Sc6Ni2PdZn3 (space group Cmmm) / optB88-vdW (remark: doubtful: it includes the strain energy of another functional's geometry) / formation energy from the elements: -0.55 eV/atom
Tl2SnPbS3 (space group Cm) / HSE / formation energy from the elements: -0.44 eV/atom
MnPd2Pb (space group Fm-3m) / optPBE-vdW / lowest optical phonon frequency at Γ (imaginary shown as negative): 88.88 cm-1
rutile GeO2 (space group P42/mnm) / GGA-PBEsol / lowest optical phonon frequency at Γ (imaginary shown as negative): 147.6 cm-1
Sr3OTe2 (space group P-3m1) / DD-r2SCANH / calculated electronic band gap: 2.56 eV
Ta3Pb (space group P4/mmm) / HSE / calculated electronic band gap: 0.00 eV; vs measured: Ta3Pb (Pm-3n): band gap 0 eV (a metal, no gap)
ZrV3CN3 (space group Amm2) / GGA-PBEsol / N(E) within ~0.2 eV of EF: 0.471 states/eV per atom
wurtzite InAs, -1.6% axial strain in the [0001] direction / PET-MAD-S 1.6+D3(BJ) (machine-learned potential) / lowest optical phonon frequency at Γ (imaginary shown as negative): 44.02 cm-1
SrPbSe2 (space group P4/mmm) / vdW-DF-C09 / formation energy from the elements: -1.45 eV/atom
wurtzite-derived Zn2SbN3 / r²SCAN / calculated electronic band gap: 0.65 eV; vs measured: Zn2SbN3 (alloy, P63mc): band gap 1.55 eV (film, 4.25 K, near-band-edge photoluminescence)
InGeS3 (space group P-31m) / rVV10 / volume: 23.2 Å³/atom
Y2In2AlN5 (space group R-3m), under +4.5% shear between [0001] and [11-20] / HISS / calculated lowest direct band-gap energy E_dir: 3.318 eV